{"compound": "GaAl5AsP5", "space_group": "R3", "method": "PET-MAD-S 1.6+D3(BJ) (machine-learned potential)", "average volume per atom [Å³ per atom]": 20.6}
{"compound": "Ag2Au2GeSb3", "space_group": "P4/mmm", "method": "DFT-PBEsol", "average volume per atom [Å³ per atom]": 21.9}
{"compound": "Ni6VGe6", "space_group": "P6/mmm", "method": "PET-OMat-S (machine-learned potential)", "average volume per atom [Å³ per atom]": 13.2}
{"compound": "Nb2PdS4Se2", "space_group": "C2/m", "method": "rVV10", "average volume per atom [Å³ per atom]": 20.9}
{"compound": "TeS", "space_group": "C2", "method": "HSE06+D3(BJ)", "average volume per atom [Å³ per atom]": 27.0}
{"compound": "Pt3Mn", "space_group": "P63/mmc", "method": "DFT-PBEsol", "average volume per atom [Å³ per atom]": 14.6, "measured": "Pt3Mn (Pm-3m): volume 14.80 Å³/atom (diffraction)"}
{"compound": "Au5Pd5Mg2", "space_group": "C2/m", "method": "EAM (force field)", "average volume per atom [Å³ per atom]": 16.5}
{"compound": "FeCoPt3Ni4", "space_group": "Cm", "method": "DFT-PBEsol", "average volume per atom [Å³ per atom]": 12.2}